{"formula": "CuPt-ordered GaInP2", "xc": "MACE-MPA-0 (machine-learned potential)", "remark": "without LO-TO splitting", "top zone-centre optical mode [cm-1]": 341, "experimental value": "GaInP2 (alloy, F-43m): highest zone-centre phonon = 372 cm⁻¹ (infrared transmission)"}
{"formula": "PF4Cl", "sg": "P4/nmm", "xc": "PET-MAD-S 1.6 (machine-learned potential)", "remark": "without LO-TO splitting", "top zone-centre optical mode [cm-1]": 1141}
{"formula": "hcp elemental magnesium", "sg": "P6_3/mmc", "case": "ε = +2.25% along [11-20], all other strain components zero", "xc": "DFT (LDA)", "remark": "without LO-TO splitting", "top zone-centre optical mode [cm-1]": 260, "experimental value": "unstrained Mg (hcp, P63/mmc): highest zone-centre phonon = 7.23 THz, or 241 cm⁻¹ (290 K, Γ3+ mode, from force-constant fit to measured phonon data)"}
{"formula": "Ga2TeSe", "sg": "P3m1", "case": "+1.6% biaxial strain in the (0001) plane, other dimensions held", "xc": "PBE+D3(BJ)", "remark": "without LO-TO splitting", "top zone-centre optical mode [cm-1]": 286}
{"formula": "Ti2HfPb3O9", "sg": "P4mm", "xc": "SevenNet-l3i5 (machine-learned potential)", "remark": "without LO-TO splitting", "top zone-centre optical mode [cm-1]": 871}
{"formula": "platinic oxide", "case": "atomically thin sheet", "xc": "MACE-MPA-0+D3(BJ) (machine-learned potential)", "remark": "without LO-TO splitting", "top zone-centre optical mode [cm-1]": 529}
{"formula": "SnSi3", "sg": "P3m1", "xc": "DFT-PBEsol", "remark": "without LO-TO splitting", "top zone-centre optical mode [cm-1]": 460}
{"formula": "B2Al2Sb3As", "sg": "R3m", "xc": "PET-OMAD-S (machine-learned potential)", "remark": "without LO-TO splitting", "top zone-centre optical mode [cm-1]": 583}
{"formula": "zirconium(IV) selenide", "sg": "Fm-3m", "xc": "SevenNet-l3i5 (machine-learned potential)", "remark": "without LO-TO splitting", "top zone-centre optical mode [cm-1]": 155}
{"formula": "Zn4Se3S", "sg": "Pm-3m", "xc": "DFT-PBEsol", "remark": "without LO-TO splitting", "top zone-centre optical mode [cm-1]": 188}
{"formula": "orthorhombic tridymite (silicon(IV) oxide)", "sg": "C222_1", "xc": "DFT-PBEsol", "remark": "without LO-TO splitting", "top zone-centre optical mode [cm-1]": 1239, "experimental value": "SiO2 (rutile (stishovite), P42/mnm): highest zone-centre phonon = 967 cm⁻¹ (Raman scattering)"}
{"formula": "Li4PCl", "sg": "R-3m", "case": "(0001)-plane biaxial strain: -3%", "xc": "DFT-PBEsol", "remark": "without LO-TO splitting", "top zone-centre optical mode [cm-1]": 519}